Simulation summary

* LaCu$_{2}$Al (#166): vdW-DF2 density of states N(E) averaged over approximately E$_{F}$ ± 0.2 eV 0.817 states/eV per atom, ⟨v$_{F}$⟩ 3.687 10⁵ m/s, Voigt–Reuss–Hill shear modulus 27.59 GPa, VRH-averaged elastic modulus E 72.95 GPa, C$_{11}$ 121.5 GPa, C$_{12}$ 46.60 GPa
* Ni$_{2}$AuIn (#123), same cell size and shape as Pd$_{2}$AuIn: DFT-LDA density of states N(E) averaged over approximately E$_{F}$ ± 0.2 eV 0.448 states/eV per atom, maximum site-projected spin moment 0.000 Bohr magnetons
* ordered W$_{2.5}$Mo$_{0.5}$Si (#115), same cell size and shape as V$_{5}$MoSi$_{2}$: r²SCAN+SOC density of states N(E) averaged over approximately E$_{F}$ ± 0.2 eV 0.360 states/eV per atom
* hexagonal FeGe, uniaxially strained by -1.2% along [1-100]: GGA-PBEsol density of states N(E) averaged over approximately E$_{F}$ ± 0.2 eV 0.766 states/eV per atom, DOS spin polarization near E$_{F}$ -56.63 %, maximum site-projected spin moment 1.442 Bohr magnetons, elastic strain energy 1.365 meV per atom, tension-positive uniaxial stress -2.718 GPa [experiment: unstrained FeGe (P6/mmm): ordered moment = 1.7 μB (for Fe, roughly)]
* Ta$_{2}$CuCS$_{2}$ (#156): HSE12s density of states N(E) averaged over approximately E$_{F}$ ± 0.2 eV 0.164 states/eV per atom
* HfPbSe$_{3}$Te (#156), (0001)-plane biaxial strain: +2.4%: r²SCAN+D3(BJ) density of states N(E) averaged over approximately E$_{F}$ ± 0.2 eV 0.172 states/eV per atom, elastic strain energy 10.14 meV per atom, mean in-plane stress σ$_{∥}$ (positive = tensile) 2.337 GPa
* Zr$_{2}$TaC$_{2}$ (#15): GGA-PBEsol density of states N(E) averaged over approximately E$_{F}$ ± 0.2 eV 0.397 states/eV per atom, Voigt–Reuss–Hill shear modulus 129.7 GPa, VRH-averaged elastic modulus E 317.6 GPa, Poisson's ratio from the Hill-averaged bulk and shear moduli 0.225, isotropic aggregate V$_{P}$ 6.403 km/s, aggregate shear-wave velocity V$_{S}$ 3.815 km/s
* Y$_{2}$Pt$_{3}$PdGa$_{2}$ (#156): GGA-PBEsol density of states N(E) averaged over approximately E$_{F}$ ± 0.2 eV 0.500 states/eV per atom, Voigt–Reuss–Hill shear modulus 46.76 GPa, VRH-averaged elastic modulus E 126.1 GPa, C$_{11}$ 209.9 GPa, C$_{12}$ 133.5 GPa, C$_{13}$ 93.03 GPa
* MnFeAl$_{2}$ (#123): r²SCAN+SOC density of states N(E) averaged over approximately E$_{F}$ ± 0.2 eV 0.569 states/eV per atom, maximum site-projected spin moment 2.684 Bohr magnetons, maximum on-site orbital magnetic moment (absolute value) 0.023 Bohr magnetons
* HfVS2Te2 (P-3m1), on the lattice of HfSnS2Te2: optB88-vdW density of states N(E) averaged over approximately E$_{F}$ ± 0.2 eV 0.805 states/eV per atom, DOS spin polarization near E$_{F}$ 78.21 %, maximum site-projected spin moment 1.501 Bohr magnetons
* Ta2NbWRu2 (Cmmm), at 20 GPa: r²SCAN+SOC density of states N(E) averaged over approximately E$_{F}$ ± 0.2 eV 0.567 states/eV per atom
* Mo$_{2}$RhCu (#47), same cell size and shape as Mo$_{2}$RhPt: HISS density of states N(E) averaged over approximately E$_{F}$ ± 0.2 eV 0.532 states/eV per atom, ⟨v$_{F}$⟩ 5.421 10⁵ m/s